DFT results

Formula; Symmetry; Case; Theory; Remark; Result; expt.
MnNiP; P-62m; neutral Mn on the Ni site (Mn_Ni), 27-atom host supercell, chemical potentials taken from the elemental phases; r²SCAN; doubtful: it includes the strain energy of another functional's geometry; defect formation energy 0.1 eV; -
Ga5NP4; R3m; -; PBE; -; "lattice constant a 3.779 Å; lattice constant c 46.17 Å"; -
In4Se3S; -; Cd substituting for In (site 4 of 4) in a sheet, 6.25% Cd; r²SCAN; doubtful; electron affinity 5.8 eV; -
GeSiW; I4mm; Ge-site As (As_Ge), substituted fraction x = 1/9; PBEsol; -; substitution energy 0.4 eV; -
Al2As3Ga; Imm2; -; PET-OMAD-S (machine-learned potential); -; volume 23 Å³/atom; -
CGe3Si4; P-43m; -; PET-OMat-S (machine-learned potential); -; volume 18 Å³/atom; -
PbSSe3Sn3; P4/mmm; -; r²SCAN; -; energy of formation -0.5 eV/atom; -
TaNbW2O8; Cmm2; (010) surface, 10.5 Å film; r²SCAN; -; density of states within about 0.2 eV of the Fermi level 0.389 states/eV per atom; -
Zr2N2O; Pnma; -; PBEsol; -; "lattice constant a 8.473 Å; lattice constant b 3.108 Å; lattice constant c 8.405 Å; density 6.795 g/cm³; mean distance to the nearest neighbour 2.211 Å; shortest distance between two atoms 2.168 Å"; -
CaMgO4; P21/c; (001) facet, film 7.7 angstroms in thickness; PBEsol; -; electron affinity 1.6 eV; -
AgBr6InK2; Fm-3m; -; SevenNet-l3i5 (machine-learned potential); -; highest zone-centre vibration of the computed cell 168.4 cm⁻¹; -
Bi2O2Se; I4/mmm; (101) surface, 3.7 Å film; PBE+D4; -; electron affinity 3.4 eV; -
In6S3Se2Te; Cm; -; rev-vdW-DF2; doubtful: it includes the strain energy of another functional's geometry; energy of mixing from In2SeS and In2TeS in the R3m structure -0.986 meV/atom; -
HfZr3Se4S4; C2; -; r²SCAN; -; energy of mixing from HfZr3S8 and HfZr3Se8 in the C222 structure 18.23 meV/atom; -
Te8WZr; P422; (100) facet, film 6.5 angstroms in thickness; PBEsol; -; density of states within about 0.2 eV of the Fermi level 0.743 states/eV per atom; -
GaO4P; I-4; neutral P monovacancy (V_P), 30-atom simulation cell; r²SCAN; -; "net spin moment of the cell 1 μB; largest spin moment on one atom 0.213 μB"; -
O8TiZr3; I-42m; -; PBEsol; -; "lattice constant a 5.025 Å; lattice constant c 10.38 Å"; -
Ag4K2S3; C2/m; -; PBEsol; -; volume 22 Å³/atom; volume 22.82 Å³/atom (diffraction)
α-GeS; -; freestanding sheet, 1L; LDA; -; mean electron mass 0.26 m_e; -
Cd3MgSe2Te2; P3m1; (11-20) facet, film 9.0 angstroms in thickness; GLLB-SC; -; computed band gap 2.9 eV; -
half-Heusler LiMgP; F-43m; -; PBEsol; -; "lattice constant a 5.969 Å; density 1.944 g/cm³; mean distance to the nearest neighbour 2.584 Å; mean distance from P to its 8 nearest neighbours 2.584 Å"; a = 6.02 Å (antifluorite type)
CHfN2Zr2; P-3m1; -; PET-OMat-S (machine-learned potential); -; "elastic constant C44 159.7 GPa; Poisson's ratio (Hill average) 0.233; longitudinal speed of sound in a polycrystal 6.890 km/s; transverse speed of sound in a polycrystal 4.063 km/s; elastic Debye temperature 580.1 K"; -
S10Sn3Ti2; C2/m; -; vdW-DF-cx; -; hole mass (harmonic mean over directions) 0.575 m_e; -
B3GaIn2N3P3; P31m; neutral B self-interstitial (B_i), 36-atom host supercell, chemical potentials taken from the elemental phases; optB88-vdW; doubtful: it includes the strain energy of another functional's geometry; defect formation energy 3.0 eV; -